{"formula": "Al6AsP5", "sg": "R3", "xc": "GFN1-xTB (tight binding)", "volume [A^3/atom]": 21}
{"formula": "KBiTe2", "sg": "R-3m, rhombohedral", "xc": "HSE06 hybrid DFT", "volume [A^3/atom]": 37}
{"formula": "V3W3Mo", "sg": "P-1", "xc": "MACE-MPA-0 (machine-learned potential)", "volume [A^3/atom]": 15}
{"formula": "NiNbP2", "sg": "P6_3/mmc, hexagonal", "xc": "PET-OMat-S (machine-learned potential)", "volume [A^3/atom]": 14, "experimental value": "NiNbP2 (Pnma): volume = 13.78 Å³/atom (diffraction)"}